Computed values

PbAl2S3 (P-31m, No. 162) by DFT (r2SCAN) → formation energy per atom -0.88 eV atom⁻¹
NaSnP (P6_3mc, No. 186), (0001) slab by DFT (r2SCAN) (remark: may be polar) → surface energy γ 0.68 J m⁻²
Ba3Ag2O5 (Cmcm) by DFT (r2SCAN) → rigidity modulus 38 GPa, elastic modulus 98 GPa
Mo2Pd (C2/m) by DFT (r2SCAN) → density 10.69 g/cm3, formation energy with respect to competing phases 88 meV/atom, cohesive energy Ec 5.07 eV atom⁻¹, Fermi-level density of states 0.75 per eV per atom
PbGe12Si11O48 (C2) by DFT (r2SCAN) → magnetization M 0.00 μ_B/atom
Cs2CaP2S6 (P2_1/c, No. 14) by DFT (r2SCAN) → high-frequency dielectric constant ε∞ (r2SCAN) 3.71
Li2H4TeO6 (C2/c, No. 15) by r2SCAN+D4 → bulk elastic modulus 54 GPa
MoPoO5 (P2_1/c, No. 14) by an optimally tuned hybrid (PBE-based) → short-range HFX fraction αSR (tuned) 19.7 %, Wannier function spread (tuning orbital) 1.07 Å²
CsPa3O8 (R-3m, No. 166), (0001) slab by r2SCAN+rVV10 → VBM depth below vacuum 3.95 eV
α-NbO(PO4) by DD-RSH-CAM with spin-orbit coupling → theoretical bandgap difference (lowest direct − fundamental, DD-RSH-CAM) 0.23 eV
K3TeF (Pm-3m, No. 221), (110) slab by r2SCAN+rVV10 (remark: about 0.7 eV more on a face of like energy) → ionization potential (semilocal DFT) 2.56 eV, semi-local DFT electron affinity (EA) -0.61 eV
Ta15VW16O87Se (R3m, No. 160) by r2SCAN+rVV10 → density 6.44 g/cm3, cohesive energy Ec 6.85 eV atom⁻¹
ordered W0.75Mo0.25S2 (P-6m2, No. 187) by r2SCAN+D4 → mean atomic volume 18.2 Å³ per atom
USc6C6 (R-3, No. 148) by DFT (r2SCAN) → rigidity modulus 60 GPa, elastic modulus 156 GPa
Y2Hf3Ge4 (Pnma) by DFT (r2SCAN) → magnetization M 0.11 μ_B/atom
beta-Li3TaO4 by DFT (r2SCAN) → bulk elastic modulus 102 GPa
La3AlTiS7 (P6_3, No. 173) by DFT (r2SCAN) → formation energy per atom -2.14 eV atom⁻¹
LiV3O8 (P21/m) by DFT (r2SCAN) → formation energy per atom -2.52 eV atom⁻¹
LuZrSn (P4/nmm, No. 129), (001) slab by DFT (r2SCAN) → surface energy γ 0.81 J m⁻²
Zr2Ge2SbTe (P4/nmm, No. 129) by r2SCAN+rVV10 → bulk elastic modulus 64 GPa
TiSi10P12 (P3m1, No. 156) by DFT (r2SCAN) → magnetization M 0.00 μ_B/atom
Ca5Al2 (Ibam, No. 72) by DFT (r2SCAN) → mean atomic volume 32.0 Å³ per atom
RuSi2O6 (P4_2/mnm, No. 136) by DFT (r2SCAN) → density 5.36 g/cm3, formation energy with respect to competing phases 166 meV/atom, cohesive energy Ec 5.88 eV atom⁻¹
V5Pt46Au12 (C2/m, No. 12) by DFT (LDA) → mean atomic volume 14.9 Å³ per atom
La2PbBi (Cmcm) by r2SCAN+rVV10 → bulk elastic modulus 54 GPa
Ba2MnWO8 (I-4, No. 82) by DFT (r2SCAN) → mean atomic volume 16.3 Å³ per atom
Rb4AsBr3 (P2_1, No. 4) by r2SCAN+rVV10 → rigidity modulus 6 GPa, elastic modulus 15 GPa
ordered Mg0.5Zn0.5O (I4_1/amd, No. 141) by a fit to the RPA's screening (on r2SCAN's bands) → screening wave vector 1.48 Å⁻¹
Sc2InO (Cmcm, No. 63) by hybrid DFT (HSE06) → theoretical bandgap energy 0.00 eV
Cs2Ag3Cu3Ge8Si6S24 (R3, No. 146) by r2SCAN+rVV10 → density 3.70 g/cm3, formation energy with respect to competing phases 85 meV/atom, cohesive energy Ec 3.98 eV atom⁻¹
SrNb2O6 (Amm2) by DFT (r2SCAN) → mean atomic volume 13.8 Å³ per atom [experiment: SrNb2O6 (P21/c): volume 13.18 Å³/atom (diffraction)]
Hf3Si3As2Te (C2/m, No. 12), (001) slab by RPBE (remark: on (001), O next to Hf, H to As) → activation barrier Ea for dissociating gaseous H2O on the surface, calculated with the RPBE functional 0.97 eV, RPBE transition-state energy for H2O dissociation 0.97 eV, RPBE energy of H2O fragments coadsorbed on neighboring sites 0.56 eV